{"compound": "GaInO3", "space_group": "Cm", "experimental value": "GaInO3 (P63/mmc): volume = 11.42 Å³/atom (diffraction)", "method": "PET-OMAD-S (machine-learned potential)", "volume [Å³/atom]": 12.0}
{"compound": "PdCuSn8", "space_group": "C222", "method": "PET-OMat-S (machine-learned potential)", "lowest optical phonon at the zone centre (negative if imaginary) [cm⁻¹]": 48.00}
{"compound": "rhombohedral BaTiO3", "space_group": "R3m", "system": "-4.5% uniaxial strain along [0001]", "method": "DFT-PBEsol", "remark": "doubtful", "shortest distance from O to its first shell of neighbours [Å]": 1.906, "longest distance from O to its first shell of neighbours [Å]": 1.906}
{"compound": "ScInN2", "space_group": "C2/m", "system": "+0.5% biaxial strain in the (001) plane", "method": "DFT-PBEsol", "mean electron effective mass [m_e]": 0.45}
{"compound": "Zn2InGaO5", "space_group": "P63/mmc", "system": "under biaxial strain of +4.5% in the (0001) plane", "method": "DFT-PBE", "hole mass (harmonic mean over directions) [m_e]": 6.628, "energy relative to the unstrained cell [meV/atom]": 31.02, "mean in-plane stress, positive in tension [GPa]": 8.386}
{"compound": "ordered Hf0.5Zr0.5O2", "space_group": "P-4m2", "system": "under biaxial strain of +3% in the (100) plane", "method": "WC", "volume [Å³/atom]": 11.5}
{"compound": "PtNiCu", "space_group": "P3m1", "method": "EAM (force field)", "elastic constant C44 [GPa]": 47.09, "Poisson's ratio (Hill average)": 0.359, "longitudinal speed of sound in a polycrystal [km/s]": 4.032, "transverse speed of sound in a polycrystal [km/s]": 1.890, "elastic Debye temperature [K]": 274.8}
{"compound": "TaNb5N6", "space_group": "Cm", "method": "DFT-r2SCAN", "formation energy [eV/atom]": -1.34}
{"compound": "SnReS4", "space_group": "P3m1", "method": "vdW-DF2", "net magnetic moment [μB/atom]": 0.14}
{"compound": "Ti3Sn", "space_group": "Pm-3m", "system": "[001] axis strained by +1.5%, remaining dimensions unchanged", "method": "DFT-PBE", "lowest optical phonon at the zone centre (negative if imaginary) [cm⁻¹]": 146.7}
{"compound": "V2GeO4F2", "space_group": "Pnma", "system": "under biaxial strain of +2% in the (100) plane", "method": "DFT-r2SCAN", "net magnetic moment [μB/atom]": 0.44}
{"compound": "ferroelectric LiTaO3", "space_group": "R3c", "system": "-1.2% biaxial strain in the (11-20) plane", "experimental value": "unstrained LiTaO3 (R3c): volume = 10.57 Å³/atom (293 K, diffraction)", "method": "DFT (LDA)", "volume [Å³/atom]": 10.0}
{"compound": "AgHgI2", "space_group": "P3m1", "method": "DFT-PBEsol", "density [g/cm³]": 6.165, "mean distance to the nearest neighbour [Å]": 2.847, "lattice constant a [Å]": 4.555, "lattice constant c [Å]": 8.430, "mean distance from the Hg site to its 4 nearest neighbours [Å]": 3.092}
{"compound": "PbAs2S2Te2", "space_group": "R-3m", "method": "rVV10", "mean electron effective mass [m_e]": 0.10}
{"compound": "MgZn3O4", "space_group": "Pmm2", "method": "rigid-ion Morse (force field)", "volume [Å³/atom]": 11.8}
{"compound": "Be4CuAl", "space_group": "F-43m", "system": "under biaxial strain of -3% in the (110) plane", "method": "DFT-PBE", "remark": "doubtful", "energy relative to the unstrained cell [meV/atom]": 18.05}